CuInW2O8 (space group P2), N substituting for O (site 3 of 4), 1 in 16 by hybrid DFT (HSE06) -> theoretical widest gap near the Fermi level 0.750 eV, theoretical gap between filled and empty levels 0.466 eV, net spin moment of the cell 1 μB, largest spin moment on one atom 0.744 μB
monoclinic Cu2B2SSe3 (space group C2, #5) by HISS -> theoretical widest gap near the Fermi level 2.751 eV, theoretical gap between filled and empty levels 2.751 eV
orthorhombic Na2Ga2GeS6 (space group Fdd2, #43) by B3PW91 -> theoretical widest gap near the Fermi level 4.261 eV, theoretical gap between filled and empty levels 4.261 eV [experiment: band gap 3.1 eV]
monoclinic K2SrThSe4 (space group P2/m, #10), neutral selenium vacancy (next to 3 K, 1 Sr and 2 Th), 32 atoms/cell by DFT (LDA) -> theoretical widest gap near the Fermi level 1.667 eV, theoretical gap between filled and empty levels 0.129 eV
Na2PSe3 (space group Cmce) by DFT (r2SCAN) -> theoretical widest gap near the Fermi level 2.353 eV, theoretical gap between filled and empty levels 2.353 eV
SnSi9 (space group Cm), Ge substituting for Si (site 1 of 5), 1 in 27 by AK13 -> theoretical widest gap near the Fermi level 1.107 eV, theoretical gap between filled and empty levels 1.107 eV
monoclinic Mg3Cd4S6Se (space group Cm, #8) by hybrid DFT (HSE06) -> theoretical widest gap near the Fermi level 2.570 eV, theoretical gap between filled and empty levels 2.570 eV
triclinic HgAl2SeTe3 (space group P1, #1), neutral tellurium vacancy (site 1 of 3), 35 atoms/cell by RS-DDH -> theoretical widest gap near the Fermi level 2.017 eV, theoretical gap between filled and empty levels 2.017 eV
rhombohedral Ba2BiTaO6 by DFT (LDA) -> theoretical widest gap near the Fermi level 2.449 eV, theoretical gap between filled and empty levels 2.449 eV [experiment: Ba2BiTaO6 (R-3): band gap 3.2 eV (film, 40 nm, optical absorption)]
Li2SO4 (space group Cmcm), neutral O vacancy (2-fold site), 42-atom cell by hybrid DFT (HSE06) -> theoretical widest gap near the Fermi level 7.423 eV, theoretical gap between filled and empty levels 7.423 eV
orthorhombic In6AlSb7 (space group Imm2, #44) by hybrid DFT (HSE06) -> theoretical widest gap near the Fermi level 0.512 eV, theoretical gap between filled and empty levels 0.512 eV
tetragonal NaLaTiO4 (space group P4/nmm, #129) by hybrid DFT (HSE06) -> theoretical widest gap near the Fermi level 4.254 eV, theoretical gap between filled and empty levels 4.254 eV
chalcopyrite MgSiAs2, substitutional tin on the magnesium site, 1/10 substitution by DFT (PBEsol) -> theoretical widest gap near the Fermi level 0.637 eV, theoretical gap between filled and empty levels 0.000 eV [experiment: undoped MgSiAs2 (I-42d): band gap 1.83 eV]
orthorhombic GaAl3As3Sb (space group Amm2, #38) by hybrid DFT (HSE06) -> theoretical widest gap near the Fermi level 0.884 eV, theoretical gap between filled and empty levels 0.884 eV
rhombohedral Ga5Al2P7 (space group R3m, #160), neutral gallium vacancy (site 5 of 5), 42 atoms/cell by hybrid DFT (HSE06) -> theoretical widest gap near the Fermi level 1.167 eV, theoretical gap between filled and empty levels 0.000 eV
orthorhombic NbW2ReSe8 (space group Imm2, #44), neutral selenium vacancy (site 2 of 4), 24 atoms/cell by N12-SX -> theoretical widest gap near the Fermi level 0.471 eV, theoretical gap between filled and empty levels 0.471 eV
monoclinic Zn2WO4 (space group C2/c, #15) by rev-vdW-DF2 -> theoretical widest gap near the Fermi level 1.224 eV, theoretical gap between filled and empty levels 1.224 eV
tetragonal NiNbO4 (space group I4_1md, #109) by r²SCAN+rVV10 -> theoretical widest gap near the Fermi level 0.852 eV, theoretical gap between filled and empty levels 0.852 eV
CuSO3 (space group C2/m), neutral Cu vacancy, 30-atom cell by HSE06+D3(BJ) -> theoretical widest gap near the Fermi level 2.184 eV, theoretical gap between filled and empty levels 0.737 eV, net spin moment of the cell 1 μB, largest spin moment on one atom 0.737 μB
α-NiMoO4, substitutional magnesium on the nickel site (site 1 of 2), 1/4 substitution by N12-SX -> theoretical widest gap near the Fermi level 3.795 eV, theoretical gap between filled and empty levels 3.795 eV, net spin moment of the cell 6 μB, largest spin moment on one atom 1.699 μB [experiment: undoped NiMoO4 (C2/m): optical gap 2.81 eV (powder, UV-Vis diffuse reflectance)]
monoclinic CdZn3STe3 (space group Pm, #6), substitutional mercury on the cadmium site, 1/4 substitution by hybrid DFT (HSE06) -> theoretical widest gap near the Fermi level 1.547 eV, theoretical gap between filled and empty levels 1.547 eV
TiFeIrGa (space group F-43m), Ru substituting for Ir, 1 in 8 by hybrid DFT (HSE06) -> theoretical widest gap near the Fermi level 1.213 eV, theoretical gap between filled and empty levels 0.000 eV
LiInW2O8 (space group C2/c) by HISS+SOC -> theoretical widest gap near the Fermi level 5.375 eV, theoretical gap between filled and empty levels 5.375 eV
trigonal TiSi3C4 (space group P3m1, #156), substitutional phosphorus on the carbon site (site 4 of 8), 12.5% P-doped by rSCAN -> theoretical widest gap near the Fermi level 0.573 eV, theoretical gap between filled and empty levels 0.000 eV
rhombohedral GeBi2Te4 (space group R-3m, #166), substitutional beryllium on the germanium site, 1/4 substitution by rVV10 -> theoretical widest gap near the Fermi level 0.613 eV, theoretical gap between filled and empty levels 0.613 eV [experiment: undoped GeBi2Te4 (R-3m): band gap 0.2 eV]
tetragonal MgIn2Se4 (space group P-42m, #111), neutral magnesium vacancy, 28 atoms/cell by M05 -> theoretical widest gap near the Fermi level 2.680 eV, theoretical gap between filled and empty levels 2.680 eV, net spin moment of the cell 2 μB, largest spin moment on one atom 0.330 μB
monoclinic Be2La2O5 (space group C2/c, #15) by DSH -> theoretical widest gap near the Fermi level 6.988 eV, theoretical gap between filled and empty levels 6.988 eV
CuHg2GaSe4 (space group I-42m) by hybrid DFT (HSE06) -> theoretical widest gap near the Fermi level 0.468 eV, theoretical gap between filled and empty levels 0.468 eV
β-Li3PO4, substitutional nitrogen on the oxygen site (site 3 of 3), 1/16 substitution by hybrid DFT (HSE06) -> theoretical widest gap near the Fermi level 4.000 eV, theoretical gap between filled and empty levels 2.730 eV, net spin moment of the cell 1 μB, largest spin moment on one atom 0.562 μB [experiment: undoped Li3PO4 (Pnma): optical gap 8.16 eV (single crystal, 293 K, optical absorption edge at K = 100 cm-1)]
monoclinic ordered CdS0.75Se0.25 (space group Pm, #6) by r²SCAN+D3(BJ) -> theoretical widest gap near the Fermi level 1.431 eV, theoretical gap between filled and empty levels 1.431 eV
orthorhombic ordered AlP0.4Sb0.6 (space group Imm2, #44), neutral phosphorus on the antimony site (site 1 of 2), 30 atoms/cell by HISS+SOC -> theoretical widest gap near the Fermi level 1.338 eV, theoretical gap between filled and empty levels 1.338 eV
ferroelectric LiTaO3 by hybrid DFT (HSE06) -> theoretical widest gap near the Fermi level 5.406 eV, theoretical gap between filled and empty levels 5.406 eV [experiment: band gap 4.7 eV]